Computed values

Compound, Symmetry, System, measured, Functional, Result
Pt2NiCuAl6, Cm, "Zn substituting for Pt (next to 8 Al, 2 Cu and 1 Pt), 1 in 6", -, PBEsol, electronic density of states near the Fermi level (within about 0.4 eV) 0.208 states/eV per atom
HfPdNiAl, P6̄m2, "neutral nickel on the hafnium site (14-fold site), 32-atom supercell", -, r2SCAN, electronic density of states near the Fermi level (within about 0.4 eV) 0.539 states/eV per atom
Ga₂Al₂N₃As, P1, "germanium on the arsenic site (next to 1 Al and 3 Ga), 1/4 substitution", -, SOGGA, electronic density of states near the Fermi level (within about 0.4 eV) 0.050 states/eV per atom
Pt₂Sn₃, P6₃/mmc, -, -, TM, electronic density of states near the Fermi level (within about 0.4 eV) 0.318 states/eV per atom
C38-type MnAlGe, -, -, "ordered moment = 1.4 μB (powder, for Mn, neutron diffraction)", BEEF-vdW, electronic density of states near the Fermi level (within about 0.4 eV) 0.453 states/eV per atom; spin polarization near E_F -1.47 %; largest local spin magnetic moment μ_spin 2.198 Bohr magnetons
YPt₂Al₃, P6/mmm, "cadmium on the aluminum site, 1/18 substitution", -, HSE06, electronic density of states near the Fermi level (within about 0.4 eV) 0.317 states/eV per atom
Pt₂CuIn₄, R3̄m, -, -, HISS, electronic density of states near the Fermi level (within about 0.4 eV) 0.369 states/eV per atom
Mg₄Au₂Zn, R3̄m, "neutral gold on the magnesium site (11-fold site), 28-atom supercell", -, HSE06, electronic density of states near the Fermi level (within about 0.4 eV) 0.274 states/eV per atom
Ta₄W₃Ir, Pmmm, "hafnium on the tantalum site (next to 8 W), 6.25% Hf-doped", -, TM, electronic density of states near the Fermi level (within about 0.4 eV) 0.549 states/eV per atom
Mn₅O₈, R3̄m, -, "Mn5O8 (C2/m): ordered moment = 2.4 μB (for Mn, 9 K, neutron powder diffraction)", r2SCAN, electronic density of states near the Fermi level (within about 0.4 eV) 0.406 states/eV per atom; spin polarization near E_F -20.30 %; largest local spin magnetic moment μ_spin 4.262 Bohr magnetons
Sr2Pt3InGe4, P-4m2, "neutral Pt vacancy (5-fold site), 30-atom cell", -, PBEsol, electronic density of states near the Fermi level (within about 0.4 eV) 0.423 states/eV per atom
Ru₂RhAl₃, P4/mmm, "manganese on the rhodium site, 1/4 substitution", -, HSE06, electronic density of states near the Fermi level (within about 0.4 eV) 0.263 states/eV per atom; spin polarization near E_F -6.24 %; total spin magnetic moment of the cell 4.579 Bohr magnetons; largest local spin magnetic moment μ_spin 4.240 Bohr magnetons
ordered TaW₀.₇₅Mo₀.₂₅, Pmmm, -, -, rev-vdW-DF2, electronic density of states near the Fermi level (within about 0.4 eV) 0.785 states/eV per atom
Hf₄Ru₇Si₆, Im3̄m, "neutral vacancy on the ruthenium sublattice (6-fold site), 34-atom supercell", -, LAK, electronic density of states near the Fermi level (within about 0.4 eV) 0.606 states/eV per atom
Sc₂Ni₁₂P₇, P6̄, -, -, r2SCAN-L, electronic density of states near the Fermi level (within about 0.4 eV) 0.538 states/eV per atom
RuCu₃Al₆, P3m1, -, -, r2SCAN, electronic density of states near the Fermi level (within about 0.4 eV) 0.207 states/eV per atom